## WRuCuAl5 [P4/mmm]
DFT-PBEsol results
frequency of the lowest Γ-point optical mode (negative values denote imaginary frequencies): 110.7 cm^-1

## cubic CdS [F-43m], ε_biax = +1.5% in the (110) plane
HSE06@PBE results
calculated bandgap energy: 1.92 eV
measured: unstrained CdS (sphalerite, F-43m): band gap 2.42 eV (298 K)

## tetragonal Al2AsSb [P-4m2]
PBE+D3(BJ) results
average electron effective mass: 0.14 m_e

## cooperite (PtS)
DFT-PBEsol results
unit cell dimension a: 3.474 angstrom
c lattice constant: 6.069 angstrom
ρ: 10.30 g/cm3
⟨dNN⟩: 2.306 angstrom
mean interatomic distance between sulfur and its 4 nearest neighbouring atoms: 2.306 angstrom
measured: a = 3.47, c = 6.11 Å (cooperite, 298 K, X-ray diffraction), density 10.2 g/cm³ (cooperite, calculated from X-ray cell)

## ScNi [Pm-3m], at 4 GPa
LDA (VWN) results
calculated bandgap energy: 0.00 eV

## fcc Cu
DFT (r2SCAN) results
volume per atom: 11.5 Å³/atom
measured: volume 11.81 Å³/atom (diffraction)

## trigonal CdZn2Se2Te [P3m1]
PBE+D3(BJ) results
mh* (harmonic average over directions): 0.189 m_e

## berndtite (SnS2) [P-3m1], -1.5% biaxial strain parallel to (0001), zero out-of-plane strain
LDA (VWN) results
average electron effective mass: 0.34 m_e

## zinc-blende ZnS [F-43m], +2% biaxial strain in the (001) plane
DFT-PBEsol results
calculated bandgap energy: 1.92 eV
measured: unstrained ZnS (F-43m): band gap 3.7 eV (295 K, optical transmission)

## Si2P2O [Cmc21]
DFT-PBEsol results
static dielectric constant ε0: 10.5

## antifluorite Rb2Se, ε_biax = -0.75% in the (001) plane
MS2 results
strain energy per atom: 0.713 meV atom⁻¹
⟨σ∥⟩ (tension positive): -0.221 GPa

## hexagonal LiAg [P-6m2], at the lattice parameters of LiPt
DFT-PBEsol results
DOS within ~0.2 eV of EF: 0.308 states/eV per atom
⟨vF⟩: 9.792 10⁵ m/s
intraband plasma frequency ωp (isotropic average): 7.950 eV
basal-plane Drude plasma energy ħω_p: 8.312 eV
bare c-axis plasma frequency ωp,c: 7.169 eV
bulk resistivity × MFP, directional mean: 8.272 10⁻¹⁶ Ω m²

## trigonal TaMo2CN2 [P3m1], at the lattice parameters of TaNb2CN2
DFT-PBEsol results
intrinsic resistivity at 300 K: 35.5 μΩ·cm

## Zn4TeSe3 [P-43m]
DFT (LDA) results
remark: doubtful
orientationally averaged electronic relative permittivity εr,∞: 8.225
orientationally averaged refractive index in the long-wavelength limit: 2.868

## Ti2CGa MAX phase [P6_3/mmc]
DFT-PBEsol results
phonon resistivity ρph perpendicular to c at room temperature: 9.899 μΩ·cm
phonon-induced electrical resistivity in the c direction at room temperature: 43.17 μΩ·cm
λ: 0.171
electron mean free path (EMFP) at room temperature: 12.87 nm

## trigonal PbGaSiH [P3m1]
PET-OMat-S (machine-learned potential) results
remark: doubtful: it relaxed to a cell whose proportions differ from the given one's by over 8%; without LO-TO splitting
highest Γ-point phonon frequency: 1227 cm^-1

## AlB2-type YB2
DFT (LDA) results
frequency of the lowest Γ-point optical mode (negative values denote imaginary frequencies): 361.9 cm^-1

## trigonal GaAl2P2As [P3m1], ε_biax = +2% in the (0001) plane
DFT-PBEsol results
remark: without LO-TO splitting
highest Γ-point phonon frequency: 426 cm^-1

## Ti2RuAl [P4/mmm]
DFT-PBEsol results
B0: 161 GPa

## B2 AlPt [Pm-3m]
DFT-PBEsol results
volume per atom: 14.3 Å³/atom

## NiAs-type MgSe
DFT-PBE results
E_form: -1.24 eV/atom
measured: MgSe (rocksalt, Fm-3m): formation enthalpy -272.3 kJ/mol, or -1.411 eV/atom (298 K)

## trigonal Hf3WAl2C2 [P3m1]
DFT-PBEsol results
frequency of the lowest Γ-point optical mode (negative values denote imaginary frequencies): 57.31 cm^-1

## α-B6O
revPBE results
calculated bandgap energy: 1.90 eV

## hexagonal diamond Si [P63/mmc], +1.5% uniaxial strain along [11-20]
GW (G0W0 from PBE) results
calculated direct gap Eg,dir: 1.452 eV
measured: unstrained Si (diamond, Fd-3m): smallest direct gap 3.3 eV (300 K)

## zinc blende BeSe
DFT-PBEsol results
volume per atom: 16.8 Å³/atom

## zinc blende GaAs, ε_biax = -1.5% in the (001) plane
DFT-PBEsol results
calculated bandgap energy: 0.48 eV
measured: unstrained GaAs (zincblende, F-43m): band gap 1.43 eV

## Pt [Fm-3m], at 6 GPa
DFT-PBEsol results
λ: 0.511
electron mean free path (EMFP) at room temperature: 6.369 nm
measured: Pt (Fm-3m) at ambient pressure: electron–phonon coupling constant 0.6 (empirical, from tunnelling, Tc and specific heat)

## β-SrBr2 [Fm-3m]
DFT (r2SCAN) results
volume per atom: 33.8 Å³/atom
measured: SrBr2 (P4/n): volume 32.22 Å³/atom (diffraction)

## cubic W3Nb [Pm-3m]
DFT (r2SCAN) results
volume per atom: 16.8 Å³/atom

## Heusler ScAu2Al
DFT (LDA) results
volume per atom: 16.7 Å³/atom

## body-centered cubic Na
DFT-PBEsol results
remark: doubtful
volume per atom: 36.3 Å³/atom
measured: volume 37.98 Å³/atom (78 K, diffraction)

## rhombohedral PdNiSi4 [R-3m]
DFT (r2SCAN) results
E_form: -0.22 eV/atom